Simulation summary

According to PET-OMat-S (machine-learned potential), LaZn2In [No. 63] has a mean atomic volume of 22.7 Å^3/atom.

According to MACE-MPA-0 (machine-learned potential), Ni7Sn [No. 225] has a mean atomic volume of 11.9 Å^3/atom.

According to HSEsol, Pb2TiSnO6 [Fm-3m] has a theoretical lowest direct band-gap energy E_dir of 3.683 eV.

According to DFT (r2SCAN), Ti4AuC2As [P-6m2] has a cell parameter a of 3.137 Å, a c lattice constant of 12.78 Å, a density ρ of 7.435 g/cc, a mean NN distance of 2.291 Å, a min. C–1NN distance of 2.140 Å and a maximum first-shell bond length around carbon of 2.151 Å.

According to rVV10, C26H10F2N4S2 [No. 2] (under an applied pressure of 4 GPa) (remark: doubtful: the cell isn't fully relaxed) has a reciprocal of the direction-averaged inverse hole effective mass of 1.209 m_e.

According to DFT (r2SCAN), In6PAs2Sb3 [No. 8] has a formation energy of -0.28 eV atom⁻¹.

According to DFT (PBEsol), Mn2FeCoO4 [No. 82] (remark: not the ground state) has a magnetization M of 1.84 μB per atom.

According to r2SCANh, zinc-blende indium phosphide [No. 216] has a theoretical energy band gap of 1.59 eV. In the lab, it shows a band gap of 1.42 eV (zincblende).

According to MVS, SrSc2S4 [No. 97] has a reciprocal of the direction-averaged inverse hole effective mass of 1.165 m_e.

At the PBEsol+DMFT level, Ti2NbMoSe8 [No. 8] shows a largest long-lived d-shell local moment in the paramagnetic state of 0.402 μB, a largest instantaneous d-electron local moment of 1.833 μB and a quasiparticle mass enhancement 1/Z of 1.236.

At the DFT (PBEsol) level, Hf2Ti2MoIr3 [No. 119] (biaxially strained by +1% in the (001) plane) (remark: doubtful: the average over energy may be far from the value at the Fermi level itself, and can even change the other way) shows a density of states N(E) averaged over approximately EF ± 0.2 eV of 0.479 states/eV per atom.

According to hybrid DFT (HSE06), NbMoWPt2Si6 [No. 1] (P1-ordered, unlike-pair fraction 0%) (remark: doubtful: it includes the strain energy of another functional's geometry) has a formation energy of -0.35 eV atom⁻¹.

According to PET-OMAD-S (machine-learned potential), BeCd3S4 [No. 121] ([110] axis strained uniaxially by +2%) has a strain energy of 1.818 meV/atom and a σ_uniaxial (tensile > 0) of 1.357 GPa.

At the r2SCAN+SOC level, phi-AgIn2 ([001] axis strained uniaxially by -1.5%) shows a mean atomic volume of 22.3 Å^3/atom. As measured, unstrained AgIn2 (I4/mcm) has a volume of 22.17 Å³/atom (diffraction).

At the DFT (r2SCAN) level, cesium hexafluoroosmate(V) (CsOsF6) [No. 166] shows a GH of 5.78 GPa, an isotropic Young's modulus in the Voigt–Reuss–Hill (VRH) scheme of 15.63 GPa, an elastic stiffness c11 of 36.75 GPa, an elastic stiffness c12 of 14.34 GPa, an elastic stiffness c13 of 5.56 GPa and an elastic stiffness c33 of 34.98 GPa.

According to HSEsol, Co2LiSi [No. 225] has a mean atomic volume of 9.5 Å^3/atom.